Computed values

Mn2AlOsO6 (space group R3) by r2SCAN+U => enthalpy of formation -2.07 eV per atom
Mn6Ge11O28 (space group P-1) by r2SCAN+U+rVV10 => enthalpy of formation -1.95 eV per atom
LaOsGe3 (space group I4mm) by r²SCAN => enthalpy of formation -0.56 eV per atom
Sc3SbI6 (space group P-6) by rev-vdW-DF2 => enthalpy of formation -1.16 eV per atom
Li2HfBr6 (space group P-31m) by r2SCAN+rVV10 => enthalpy of formation -1.68 eV per atom
Rb3Bi2F9 (space group P-3m1) by r²SCAN => enthalpy of formation -2.69 eV per atom
Ce3AlCl3 (space group Pm-3m) by r²SCAN => enthalpy of formation -1.66 eV per atom
FeTiO3 (space group P1) by r2SCAN+U+rVV10 => enthalpy of formation -2.58 eV per atom [experiment: FeTiO3 (ilmenite, R-3): formation enthalpy -1231.9 kJ/mol (298 K, internally consistent dataset, optimised value)]
Cu4IBr2Cl (space group P-42m) by r2SCAN+rVV10 => enthalpy of formation -0.33 eV per atom
Al3CrO6 (space group P-1) by r2SCAN+U => enthalpy of formation -3.13 eV per atom
VTcCl6 (space group P-1) by r2SCAN+U+rVV10 => enthalpy of formation -1.20 eV per atom
LuCu3S3 (space group R-3) by r²SCAN => enthalpy of formation -0.98 eV per atom
(C4H6O4)(Br2) (space group P-1) by r2SCAN+D4 => enthalpy of formation -0.51 eV per atom
BeTiO3 (space group R-3c) by GGA-PBE => enthalpy of formation -2.77 eV per atom
kesterite Cu2ZnSnS4 by GGA-PBE => enthalpy of formation -0.47 eV per atom [experiment: formation enthalpy -468 kJ/mol (at 298 K, by reaction calorimetry from simple sulphides)]
LiAlSi2O6 (space group C222) by r²SCAN => enthalpy of formation -3.03 eV per atom [experiment: LiAlSi2O6 (α-spodumene, C2/c): formation enthalpy -729.4 kcal/mol]
BaSrNbMoO6 (space group F-43m) by r²SCAN => enthalpy of formation -2.91 eV per atom
Co2AlSi2 (space group P-3m1) by GGA-PBE => enthalpy of formation -0.53 eV per atom
β-Ag2CdI4 (space group I-4) by r2SCAN+rVV10 => enthalpy of formation -0.44 eV per atom
KBiZrS4 (space group P-1) by r2SCAN+rVV10 => enthalpy of formation -1.33 eV per atom
Ba3Cr4Mn2As6 (space group I4/mmm) by GGA-PBE => enthalpy of formation -0.56 eV per atom
Ta5S8 (space group P2/m), non-spin-polarized by r2SCAN+rVV10 => enthalpy of formation -1.22 eV per atom
Pd2HgSb2 (space group Pmmn), non-spin-polarized by r2SCAN+rVV10 => enthalpy of formation -0.32 eV per atom
TlCrS2 (space group R-3m) by GGA-PBE => enthalpy of formation -0.57 eV per atom
CF (space group P-3m1) by r2SCAN+rVV10 => enthalpy of formation -0.96 eV per atom
CsLi3Zn2Se4 (space group I-4m2) by r²SCAN => enthalpy of formation -1.23 eV per atom
HfZrCu2P2 (space group P-3m1) by r²SCAN => enthalpy of formation -0.86 eV per atom
Li4Mn3O8 (space group R-3m) by r2SCAN+U => enthalpy of formation -2.09 eV per atom
BaGeOS2 (space group Ama2) by r2SCAN+rVV10 => enthalpy of formation -1.77 eV per atom
alpha-ThSi2-type LaSi2 by r²SCAN => enthalpy of formation -0.70 eV per atom [experiment: formation enthalpy -44.4 kcal/mol (298 K)]
Tl3AsO4 (space group I-42m) by r2SCANh => enthalpy of formation -1.07 eV per atom
SeCl4 (space group I-43m) by r2SCAN+D4 => enthalpy of formation -0.49 eV per atom [experiment: SeCl4 (C2/c): formation enthalpy -183.3 kJ/mol (298 K)]